First-principles data

crystal	space group	case	functional	remark	calculated E_g [eV]	measured
rhombohedral ordered Cd0.6Mg0.4S	R3m, No. 160	-	HSE06	-	2.60	-
Rb4Na2AsP	P-6m2	-	M08-HX	-	2.21	-
NbRu2In	Fm-3m	-	HISS	doubtful	0.64	-
monoclinic ordered Fe5Si0.5Ge0.5	C2/m, No. 12	-	HSE06	-	0.00	-
monoclinic Cs2Ag2ThS4	C2/m, No. 12	-	HSEsol	-	2.31	-
tetragonal InSn	P4/mmm, No. 123	-	rMS-RPBEl	-	0.00	InSn (phase not stated): band gap 0 eV (a metal, no gap)
tetragonal Ag2CoSnS4	I-42m, No. 121	-	PBEsol+DMFT	not the ground state	0.79	-
orthorhombic Ba2WO5	Pnma, No. 62	uniaxial strain ε = +2.4% along [100]	LDA	-	2.79	unstrained Ba2WO5 (Pnma): band gap 3.9 eV (powder, UV-vis diffuse reflectance)
DyAlO3	R-3c	-	HSE06	-	5.76	-
BaCaF2	R-3m	-0.8% uniaxial strain along [11-20]	HSE06	-	0.00	-
orthorhombic Rb2InBi	Cmcm, No. 63	lattice fixed to that of Rb2AuBi	SG4	-	0.00	-
tetragonal Ta3Se2	I4/mmm, No. 139	-	r²SCAN	-	0.00	-
tetragonal ordered MgS0.25Se0.5Te0.25	P-4m2, No. 115	uniaxial strain ε = -0.8% along [110]	LDA	-	1.74	-
Fe3RuGa12	Amm2	-	GGA-PBEsol	-	0.24	-
TlNaCu2Se2	P-3m1	-	HSE06	-	0.88	-
BeCdZn2Te4	Cm	-	mBJ	-	2.36	-
Ta4CoSi	I422	+1.6% uniaxial strain along [110]	HSE06	-	0.00	-
zinc-blende CdTe	F-43m, No. 216	-	GGA-PBEsol	-	0.65	band gap 1.44 eV (298 K)
YTi2N3	I4/mmm	at 3 GPa	HSE06	-	0.00	-
cubic Tl2NaIrF6	Fm-3m, No. 225	-	HSE06	-	3.60	-
orthorhombic LaPdHgGa2	F222, No. 22	-	HSE06	-	0.00	-
In3Ga2AlP6	Pmm2	-	r²SCAN	-	1.64	-
BiVO4	I41/a	on the lattice of InVO4	GW (G0W0 from r2SCAN)	-	2.57	-
trigonal RbKPdC2	P3m1, No. 156	-	LDA	-	1.44	-
tetragonal MgLaNS	P4/mmm, No. 123	-	r²SCAN	-	0.65	-
tetragonal ordered CdSe0.5Te0.5	I-42d, No. 122	-	TASK	-	1.86	-
tetragonal InBN2	I-42d, No. 122	-	optB86b-vdW	-	1.83	-
tetragonal Ag2HgSiSe4	I-42m, No. 121	-	HSE06	-	0.91	-
ScZrRuFe	F-43m	-2.25% biaxial strain in the (001) plane	r²SCAN	-	0.00	-
BaAl2O4	P6322	-0.75% uniaxial strain along [1-100]	r²SCAN	-	4.56	BaAl2O4 (P63): optical gap 6.5 eV (roughly, at 10 K, by ultraviolet excitation spectroscopy, on a powder)
wurtzite InP	-	biaxial ε_∥ = -2.4%, (11-20) plane	HSE06	-	1.58	InP (P63mc): band gap 1.42 eV (nanostructure, 300 K, photoluminescence)
trigonal ZrVN	P3m1, No. 156	-	HSE06	-	0.00	-